orthorhombic MnIr (space group Pmma, #51) by PBEsol → atomic volume 12 Å³ per atom; vs measured: MnIr (P4/mmm): volume = 13.53 Å³/atom (diffraction)